DFT results

compound & symmetry & case & expt. & functional & remark & result \\
\hline
BCNi2 & C2/m & (2+2) SL & - & DFT-PBEsol & - & formation energy 0.12 eV/atom \\
CGdIr3 & Pm-3m & - & - & PET-OMat-S (machine-learned potential) & - & shear modulus (Hill average) 74.87 GPa; Young's modulus (Hill average) 202.6 GPa; elastic constant C11 314.4 GPa; elastic constant C12 187.9 GPa; elastic constant C44 83.78 GPa; highest zone-centre vibration of the computed cell 362.2 cm⁻¹ \\
CuFeO4Sr2 & C2/m & (2+2) SL & - & HISS & not the ground state & largest spin moment on one atom 2.676 μB \\
MnTa2W & P4/mmm & - & - & SevenNet-0 (machine-learned potential) & - & elastic constant C44 25.81 GPa; Poisson's ratio (Hill average) 0.428; longitudinal speed of sound in a polycrystal 4.203 km/s; transverse speed of sound in a polycrystal 1.486 km/s; elastic Debye temperature 200.8 K \\
MnSeS & P3m1 & 1 + 1 superlattice & - & DFT-HSE06 & - & net magnetic moment 1.00 μB/atom \\
LuNb2O8Y & P-1 & (2+2) SL & - & DFT-r2SCAN & - & hole mass (harmonic mean over directions) 1.826 m_e \\
AuMgPtTa & P4mm & (3+3) SL & - & DFT-r2SCAN & - & density of states within about 0.4 eV of the Fermi level 0.456 states/eV per atom \\
BLiSe2 & I-42d & - & - & MS-PBEl & - & onset of strong absorption (10 per μm) 4.253 eV; reflectance at 589 nm 19.41 %; refractive index at 589 nm 2.575; extinction coefficient at 589 nm 0.000; refractive index at 193 nm 2.668; extinction coefficient at 193 nm 2.427 \\
AlCaPd2 & Pmmn & - & - & BEEF-vdW & doubtful: it includes the strain energy of another functional's geometry & formation energy -0.74 eV/atom \\
rock-salt CaO & Fm-3m & - & volume 13.91 Å³/atom (diffraction) & DFT-PBEsol & - & volume 13.5 Å³/atom \\
CeCuSi & P63/mmc & - & saturation moment per atom 0.4 μB (powder, 4.2 K, magnetization to 35 T extrapolated to zero field) & DFT (LDA) & - & net magnetic moment 0.25 μB/atom \\
Cu3Sn & I4/mmm & - & Cu3Sn (phase not stated): formation enthalpy -30.1 kJ/mol & DFT-r2SCAN & - & formation energy 0.07 eV/atom \\